First-principles data

Formula; Space group; Case; Theory; Volume per atom [Å^3/atom]; measured
MgCd₂S₃; P6₃mc; (101̄0) plane strained biaxially by +1%; PET-MAD-S 1.6 (machine-learned potential); 24.7; -
TiCoIrAl; Pmmm; -; GGA-PBE; 13.6; -
PbSi6C5Ge2; R3m; -; GGA-PBEsol; 14.3; -
LiPdGa₂; Fm3̄m; under an applied pressure of 15 GPa; PET-OMat-S (machine-learned potential); 12.9; LiPdGa2 (Fm-3m) at ambient pressure: volume 13.87 Å³/atom (diffraction)
Ga₃As₂Sb; I4̄m2; -; AM05; 24.7; -
NiAs-type titanium monosulphide; -; -; MACE-MPA-0 (machine-learned potential); 14.8; volume 15.18 Å³/atom (diffraction)
CoNiAl₂; P4/mmm; (001) plane strained biaxially by +2%; GGA-PBEsol; 11.6; -
TiGeSi; F222; -; PET-OMat-S (machine-learned potential); 15.2; -
TiCoNiAl; Pmmm; -; revPBE; 12.9; -
FePdCo₂; I4/mmm; (001) plane strained biaxially by -1.2%; r²SCAN; 12.2; -
hexagonal Mg2Ni; P6222; at 20 GPa; r²SCAN; 13.8; Mg2Ni (P6222) at ambient pressure: volume 17.25 Å³/atom (diffraction)
In₂Al₃NP₄; R3m; under an applied pressure of 4 GPa; GGA-PBEsol; 19.3; -